Q: What does PET-OMat-S (machine-learned potential) give for rhombohedral ordered In0.5Ga0.5P0.75As0.25 in R3m?
A: The average volume per atom is 24.4 A^3/atom.

Task: estimate the r2SCAN+rVV10 result for orthorhombic ordered SnW0.5Mo0.5Se4 in Imm2.
Answer: average volume per atom 23.2 A^3/atom

Q: What does MACE-MPA-0 (machine-learned potential) give for monoclinic Co-Ag-Cu compound CoAg2Cu in P2/m?
A: The average volume per atom is 15.0 A^3/atom.

Q: What does DFT-r2SCAN give for dyscrasite (Ag3Sb) in Pmm2 ((001) in-plane biaxial strain of +0.5%)?
A: The average volume per atom is 19.8 A^3/atom.
Experimentally, unstrained Ag3Sb (Pmm2) has a volume of 18.93 Å³/atom (diffraction).

Task: estimate the SevenNet-0 (machine-learned potential) result for tetragonal Mg5Zn2O7 (magnesium zinc oxide) in I4/mmm.
Answer: average volume per atom 9.8 A^3/atom

Q: What does PET-OMat-S (machine-learned potential) give for tetragonal ordered Hf0.5Ti0.5O2 in P-421m?
A: The average volume per atom is 11.7 A^3/atom.

Q: What does PBE+D3(BJ) give for rhombohedral BiSSb3Te5 in R3m?
A: The average volume per atom is 30.4 A^3/atom.

Task: estimate the PET-OMAD-S+D3(BJ) (machine-learned potential) result for tetragonal GeHfO8Zr2 in P-4m2.
Answer: average volume per atom 10.6 A^3/atom

Task: estimate the DFT-PBE result for monoclinic La-Au-Ga-Al compound LaAu3GaAl in P2/m.
Answer: average volume per atom 20.4 A^3/atom

Task: estimate the DFT-PBEsol result for Pb5Se3Te2 in C2/m (-2.4% biaxial strain in the (0001) plane).
Answer: average volume per atom 29.7 A^3/atom

Task: estimate the MACE-MPA-0 (machine-learned potential) result for monoclinic ordered Sc0.25In0.25Ga0.5N in Pm.
Answer: average volume per atom 13.4 A^3/atom

Q: What does PET-OMAD-S (machine-learned potential) give for rhombohedral B4GaN3P2 in R3m?
A: The average volume per atom is 9.2 A^3/atom.